Computed values

The (010) surface of Ta3CN2 (Amm2) (18.5 Å film) was studied in PBEsol, where its density of electronic states g(E) within roughly 0.2 eV on either side of the Fermi level equals 0.352 states/eV per atom.
Within PBE, the (110) surface of Al$_2$CuRh (P4/mmm, no. 123) (6.3-Å-thick slab) is found to have a density of electronic states g(E) within roughly 0.2 eV on either side of the Fermi level of 0.442 states/eV per atom.
Within LDA, the (001) surface of Ba2IrO4 (I4/mmm) (13.1 Å film) is found to have a density of electronic states g(E) within roughly 0.2 eV on either side of the Fermi level of 0.493 states/eV per atom.
NbWS4 (Cm) was studied in r²SCAN+rVV10, where its density of electronic states g(E) within roughly 0.2 eV on either side of the Fermi level equals 0.419 states/eV per atom.
The (010) surface of WMoGeSi3 (Amm2) (6.9 Å film) was studied in LDA, where its density of electronic states g(E) within roughly 0.2 eV on either side of the Fermi level equals 0.656 states/eV per atom.
Within r²SCAN+rVV10, PtBaSi$_3$ (I4mm, no. 107) is found to have a density of electronic states g(E) within roughly 0.2 eV on either side of the Fermi level of 0.328 states/eV per atom.
Within r2SCAN, the (001) surface of PdCo (C2/m, no. 12) (4.4-Å-thick slab) is found to have a density of electronic states g(E) within roughly 0.2 eV on either side of the Fermi level of 0.814 states/eV per atom, an electron spin polarization in an energy window around E$_F$ of -68.86 % and a maximum spin magnetic moment on a single atom of 2.173 μB.
GdN (Fm-3m) was studied in PBEsol, where its density of electronic states g(E) within roughly 0.2 eV on either side of the Fermi level equals 0.058 states/eV per atom, its electron spin polarization in an energy window around E$_F$ equals 72.47 % and its maximum spin magnetic moment on a single atom equals 6.810 μB. In the lab, GdN (Fm-3m) shows an ordered moment of 7 μB (film, 79.4 nm, for Gd, SQUID saturation magnetisation).
Within PBE, the (11$\bar{2}$0) surface of Al$_4$CuRu (R$\bar{3}$m, no. 166) (4.1-Å-thick slab) is found to have a density of electronic states g(E) within roughly 0.2 eV on either side of the Fermi level of 0.774 states/eV per atom.
Within PBEsol, a (010) film of NiPtSi$_2$ (~12 Å thick, indexed on the ordered crystal's axes, outermost Pt replaced by Ir) is found to have a density of electronic states g(E) within roughly 0.2 eV on either side of the Fermi level of 0.372 states/eV per atom.
Within PBEsol, the (100) surface of SrRu2As2 (I4/mmm) (8.3 Å film) is found to have a density of electronic states g(E) within roughly 0.2 eV on either side of the Fermi level of 0.830 states/eV per atom.
The (001) surface of lautite (CuAsS) (Pnma, no. 62) (10.7-Å-thick slab) was studied in PBEsol, where its density of electronic states g(E) within roughly 0.2 eV on either side of the Fermi level equals 0.430 states/eV per atom.
Within r2SCAN, the (100) surface of RuCoSi2 (P21) (4.6 Å film) is found to have a density of electronic states g(E) within roughly 0.2 eV on either side of the Fermi level of 0.591 states/eV per atom, an electron spin polarization in an energy window around E$_F$ of -21.02 % and a maximum spin magnetic moment on a single atom of 1.048 μB.
Within PBE, the (100) surface of TaHf$_2$C$_3$ (C2/m, no. 12) (13.6-Å-thick slab) (remark: doubtful: the k-mesh, or the interpolation on it, may be too coarse) is found to have a density of electronic states g(E) within roughly 0.2 eV on either side of the Fermi level of 0.179 states/eV per atom.
Within PBE, the (110) surface of AlInCu (F$\bar{4}$3m, no. 216) (4.3-Å-thick slab) (remark: doubtful) is found to have a density of electronic states g(E) within roughly 0.2 eV on either side of the Fermi level of 0.441 states/eV per atom.
Within LDA, the (001) surface of rock-salt ZrN (Fm$\bar{3}$m, no. 225) (4.6-Å-thick slab) is found to have a density of electronic states g(E) within roughly 0.2 eV on either side of the Fermi level of 0.457 states/eV per atom.